At the r²SCAN, for the best-conducting or the mean polarisation level, CaY2C6 (C2/m) shows an Epl of the lowest plasmon mode (best-conducting or average polarization) of 2.84 eV.
According to r²SCAN+rVV10, half-Heusler MgCuBi (F-43m) has a volume of 21 A^3/atom.
According to the Bethe-Salpeter equation (on r²SCAN's bands), Li2CN2 (I4/mmm) has a lowest singlet exciton binding energy from the Bethe–Salpeter equation of 1.030 eV and a ΔEST of 634.7 meV.
At the PBEsol, harmonic level, Mg₂OsH₆ (Fm3̄m, No. 225) (element: H) shows a lowest zone-centre optic phonon wavenumber calculated with PBEsol (negative when imaginary) of 179 cm⁻¹, a PBEsol maximum zone-center phonon frequency without the nonanalytic term of 2085 cm⁻¹, a lowest cell-doubling zone-boundary phonon frequency from PBEsol (imaginary frequencies given as negative) of 87 cm⁻¹, a largest imaginary phonon frequency from PBEsol (shown as negative, 0 if none) of 0 cm⁻¹, a maximum lattice vibrational frequency at the PBEsol level of 2088 cm⁻¹ and an average phonon wavenumber in GGA-PBEsol of 793 cm⁻¹.
At the r²SCAN level, MgMnGe (P4/nmm) shows a largest local moment of 3.58 Bohr magnetons, a magnetization of 0.00 T, an abs((N_↑ − N_↓)/(N_↑ + N_↓)) at EF of 0.0 % and a min(E_non-FM) − EFM of -150 meV per magnetic atom. As measured, it has an ordered moment of 2.9 μB (powder, for Mn, 2 K, neutron diffraction).
According to r²SCAN+D4, Li₅I₂Br₃ (C2/m, No. 12) has a wavenumber of the softest optical phonon of -4 cm⁻¹ and a highest Γ-point phonon frequency including LO–TO splitting of 353 cm⁻¹.
According to r²SCAN+rVV10, GeTe (R3̄m, No. 166) (no spin) has a ΔHf of -0.1 eV/atom. In the lab, GeTe (R3m) shows a formation enthalpy of -49.6 kJ/mol (at 298 K).
According to r²SCAN+rVV10, Cs₂ZrSnTe₄ (P2/c, No. 13) has a wavenumber of the softest optical phonon of 34 cm⁻¹ and a highest Γ-point phonon frequency including LO–TO splitting of 186 cm⁻¹.
At the r²SCAN+rVV10 level, CsAgTe (Cmce, No. 64) shows a net magnetic moment μ of 0.0 Bohr magnetons per atom.
At the r²SCAN, harmonic level, NaBO₂ (R3̄c, No. 167) (element: Na) shows a r2SCAN rms vibrational amplitude of Na per Cartesian direction at 298 K of 0.124 Å.
At the a calculation of effective masses (r²SCAN on HSE06's structure, without spin-orbit coupling) level, Ba2PbWO6 (Fm-3m) shows an average hole effective mass (r2SCAN) of 0.37 m_e, a DOS effective mass of electrons mde of 3.55 m_e, an electron effective mass in the lightest direction of 1.75 m_e, a m*e along the heaviest axis of 1.75 m_e, an interband spacing to the next-higher band at the electron band edge of 1.02 eV and a hole DOS mass of 0.92 m_e.
According to r²SCAN, Li₈GeO₆ (Cm, No. 8) has a crystal density of 2.63 g/cc, an energy relative to competing phases of 43 meV atom⁻¹ and an atomization energy per atom of 4.28 eV/atom.
According to r²SCAN, PdTl (P6₃/mmc, No. 194) has a hyperbolic bandwidth of 0.00 eV, a CIELAB chroma C*ab of 8, a perceptual lightness L* of 84, a color coordinate a* of 2, a b* of 8 and a lowest plasma energy Ep over electric-field directions of 5.00 eV.
At the r²SCAN level, Ba2GaAlH9F (R3) shows a calculated Eg^dir of 3.85 eV.
According to r²SCAN, with a core hole, HoMgAu (P6̄2m, No. 189) (element: Mg) has an average Mg 2p3/2 core-electron binding energy (CEBE) in the core-hole approach of 48.83 eV and a site-to-site spread in Mg 2p3/2 binding energy (max − min) of 0.00 eV.
At the HSE06+D3 level, CuScTe₂ (P2/m, No. 10) shows a calculated Eg^dir of 0.88 eV, a crystal density of 6.25 g/cc and an energy relative to competing phases of 22 meV atom⁻¹.